Calculated properties

formula; space group; case; functional; remark; result; lab value
tetragonal barium strontium titanium oxide BaSr2Ti3O9; P4/mmm, no. 123; -; r²SCAN; -; ΔH_f -3.48 eV/atom; -
tetragonal ordered Hf0.5Ti0.5O2; P-4m2, no. 115; under an applied pressure of 3 GPa; r²SCAN; -; theoretical E_g (direct) 2.868 eV; -
tetragonal yttrium scandium indium nitride Y2Sc2InN5; I4/mmm, no. 139; -1.6% (001) biaxial strain; GGA-PBEsol; -; average volume per atom 12.5 Å^3/atom; -
rhombohedral lutetium yttrium aluminum oxide LuYAl2O6; R32, no. 155; +1.5% (10-10) biaxial strain; GGA-PBEsol; doubtful: the cells may differ in a second way, such as a distortion that only some of them made, so their differences needn't come from the stated change; "energy relative to the unstrained structure 3.336 meV/atom; mean in-plane stress (negative in compression) 4.376 GPa"; -
Ga3AlN4; Cm; -; WC; -; theoretical E_gap 2.47 eV; Ga3AlN4 (alloy, P63mc): band gap 3.95 eV (film, 106 nm, 300 K, spectroscopic ellipsometry)
1T-PtSe2; P-3m1; -; PBE+D3(BJ); -; "crystallographic density D_x 9.893 g/cc; average distance from each atom to its closest neighbor 2.527 angstrom; unit-cell edge length a 3.773 angstrom; cell parameter along the c axis 4.805 angstrom; mean distance between the platinum site and the 6 closest atoms 2.527 angstrom"; density 9.53 g/cm³, a = 3.724, c = 5.062 Å (trigonal, C6)
matlockite PbFCl; -; -1.5% (001) biaxial strain; GGA-PBEsol; -; "unit-cell edge length a 4.000 angstrom; cell parameter along the c axis 7.329 angstrom; crystallographic density D_x 7.409 g/cc; average distance from each atom to its closest neighbor 2.683 angstrom; shortest Cl–X distance (X in the first shell) 3.028 angstrom; longest Cl bond length in the first coordination shell 3.544 angstrom"; "unstrained PbFCl (tetragonal, P4/nmm): density 7.05 g/cm³ (298 K); unstrained PbFCl (matlockite, P4/nmm): a = 4.106, c = 7.226 Å"
rhombohedral indium manganese iron oxide In2MnFeO6; R3, no. 146; at the lattice parameters of Bi2MnFeO6; revPBE; -; "DOS near E_F (about ±0.2 eV) 0.532 states/eV per atom; spin polarisation near the Fermi level -20.45 %; largest single-site spin moment (m_max) 3.780 μB"; -
boron antimonide; -; two-dimensional structure; GGA-PBEsol; -; average in-plane Young's modulus of the sheet 88.94 N/m; -
GeSi3O8; C2; -0.5% biaxial strain in the (001) plane; GGA-PBEsol; -; harmonic average of the effective mass of holes over crystal directions 2.332 m₀; -
orthorhombic rubidium potassium sulfide RbKS3; Cmc21, no. 36; uniaxial [001] strain of +3%; HSE06@PBE; -; theoretical E_g (direct) 2.424 eV; -
GeBi2SeTe3; -; two-dimensional structure; PBE0@PBE; -; theoretical E_g (direct) 2.017 eV; -
LiCl; P63mc; -; optB86b-vdW; -; relative energy (rocksalt phase = 0) 15.56 meV/atom; -
cubic titanium(IV) carbide; Fm-3m, no. 225; at the lattice parameters of VC; GGA-PBE; -; "average distance from each atom to its closest neighbor 2.079 angstrom; mean distance between the titanium site and the 6 closest atoms 2.079 angstrom"; -
cubic barium metatitanate; -; shear strain of +5.4% between the [001] and [110] directions; GGA-PBE; -; theoretical E_g (direct) 1.655 eV; unstrained BaTiO3 (Pm-3m): band gap 3.41 eV (thermal gap from high-temperature equilibrium conductivity (above 600 C), conductivity minimum vs PO2)
SnPtSe2S2; -; two-dimensional structure, biaxial in-plane strain ε = +4.5%; HSE06@PBE; doubtful: the step to a band edge, which was taken from another method's bands, may not hold here; electron affinity (EA) 4.62 eV; -
tetragonal intermetallic LaNi2Sn2; I4/mmm, no. 139; -; GGA-PBE; -; DOS near E_F (about ±0.2 eV) 0.788 states/eV per atom; -
zinc-blende ZnS; F-43m; -; GGA-PBE; -; "unit-cell edge length a 5.452 angstrom; crystallographic density D_x 3.995 g/cc; average distance from each atom to its closest neighbor 2.361 angstrom"; a = 5.41 Å (cubic (c-ZnS)), density 4.09 g/cm³ (α, cubic, 293 K)
chromium gallium bromide CrGaBr6; -; two-dimensional structure; HSE; -; theoretical E_gap 3.37 eV; -
WTaTe4; -; sheet, -1.5% biaxial strain in its plane; RPBE; -; DOS near E_F (about ±0.2 eV) 0.244 states/eV per atom; -
orthorhombic tungstia; Imma, no. 74; -; GGA-PBEsol; -; average volume per atom 13.5 Å^3/atom; WO3 (P21/c): volume 13.24 Å³/atom (diffraction)
trigonal Hg6S3SeTe2; P3m1, no. 156; -; Stillinger-Weber (force field); -; incompressibility 53 GPa; -
hexagonal sodium barium tin oxide Na2BaSnO4; P-6m2, no. 187; -; PBE+D3(BJ); -; DOS near E_F (about ±0.2 eV) 0.098 states/eV per atom; -
tausonite (strontium titanium trioxide); -; -1.5% uniaxial deformation along [001], cell otherwise fixed; AM05; -; lowest q = 0 optical phonon frequency ν_opt (minus sign if imaginary) -91.85 1/cm; -
tetragonal BaNi2As2; I4/mmm, no. 139; under an applied pressure of 1.5 GPa; MACE-MPA-0 (machine-learned potential); -; average volume per atom 19.7 Å^3/atom; -
orthorhombic mercury zinc telluride Hg2ZnTe3; Imm2, no. 44; uniaxial [100] strain of -0.75%; MACE-MPA-0 (machine-learned potential); -; "energy relative to the unstrained structure 0.262 meV/atom; uniaxial stress (tension positive) -0.325 GPa"; -
MnSiS3; -; sheet, on the lattice of ZnSiS3; LDA; -; net magnetization 0.54 μ_B/atom; -
tetragonal ordered Ge0.2Si0.8C; I-4, no. 82; -; PET-MAD-S 1.6 (machine-learned potential); -; ΔH_f -0.20 eV/atom; -
tetragonal BeZnSnGeP4; I-4, no. 82; shear strain of +0.75% between the [001] and [110] directions; HSE06@PBE; -; theoretical E_g (direct) 1.878 eV; -
cubic intermetallic YCd3; Fm-3m, no. 225; -; PW91; -; incompressibility 59 GPa; -
L12 Pt3Ga; -; -; LDA; -; average volume per atom 14.4 Å^3/atom; Pt3Ga (P4/mbm): volume 14.76 Å³/atom (diffraction)
WRuP2I2; P-6m2; -; rev-vdW-DF2; -; "crystallographic density D_x 8.132 g/cc; average distance from each atom to its closest neighbor 2.600 angstrom; unit-cell edge length a 3.384 angstrom; cell parameter along the c axis 12.37 angstrom; mean distance between the ruthenium site and the 6 closest atoms 2.383 angstrom"; -